Calculations on a free-standing 2D crystal of HfSSe (P2/m) (1L) with PBE0@PBE yield a computed bandgap of 2.06 eV.
With HSE06@PBE, we obtain for a (0001) slab of Si$_{3}$N$_{4}$ (thickness ~7 Å, Sb replacing the outermost N atoms) a computed bandgap of 2.32 eV.
Calculations on a free-standing 2D crystal of TaInS$_{2}$Se$_{2}$ (Pm) (1L) with r2SCAN+rVV10 yield a computed bandgap of 0.46 eV.
With r2SCAN+rVV10, we obtain for epsilon-Ti2N (P42/mnm) a computed bandgap of 0.00 eV.
Calculations on zinc-blende Si$_{0.5}$Ge$_{0.5}$ with hybrid DFT (HSE06) yield a computed bandgap of 1.15 eV. Measurements on Si0.5Ge0.5 (alloy, amorphous) find an optical gap of 1.45 eV (film, hydrogenated a-Si,Ge:H, about 50 at.% Ge, glow discharge, Tauc plot).
Calculations on W3Mo2Si10 (Fmmm) with WC yield a computed bandgap of 0.00 eV.
With DFT-LDA, we obtain for the (11-20) surface of ordered Mg$_{0.5}$Zn$_{0.5}$O (P3m1) (9.8 Å slab) a computed bandgap of 1.97 eV. Experimentally, Mg0.5Zn0.5O (alloy) has a band gap of 4.5 eV (film, metastable solid solution).
Calculations on a sheet of As (Cmce) (5 layers) with optB88-vdW yield a computed bandgap of 0.25 eV. As measured, bulk As (Cmce) has a band gap of 0.29 eV (quoted from a scanning tunnelling study).
Calculations on a free-standing 2D crystal of BiSbTe$_{3}$ (P2/m) (1L) with HSE06@PBE yield a computed bandgap of 1.21 eV.
Calculations on Mo2GeSi3 (Amm2) with DFT (PBE) yield a computed bandgap of 0.00 eV.
Calculations on a free-standing 2D crystal of SnPbS$_{3}$ with rev-vdW-DF2 (remark: doubtful: the gap is so narrow that the bands may be crossed or inverted) yield a computed bandgap of 0.05 eV.
Calculations on CuAu-ordered In$_{0.5}$Ga$_{0.5}$P with DFT (PBEsol) yield a computed bandgap of 0.67 eV. Measurements on In0.5Ga0.5P (phase not stated) find a band gap of 1.83 eV (p-type layer in tandem cell).
With r2SCAN+D3(BJ), we obtain for a sheet of WSSe (P-3m1) (1 layer) a computed bandgap of 1.84 eV. In experiments on WSSe (P3m1), the optical gap is 1.9 eV (film, 1 layer, 0 K, photoluminescence).
With hybrid DFT (HSE06), we obtain for a (0001) slab of Te (thickness ~14 Å, S replacing the outermost Te atoms) a computed bandgap of 0.00 eV.
With DFT (PBEsol), we obtain for CoNiPd2Si8 (Pmmm) a computed bandgap of 0.00 eV.
Calculations on the (11-20) surface of ZnGaInO$_{4}$ (R3m) (8.2 Å slab) with HSE06+D3(BJ) yield a computed bandgap of 3.04 eV. When bulk ZnGaInO4 (R-3m) is measured, the band gap is 3.5 eV (single crystal).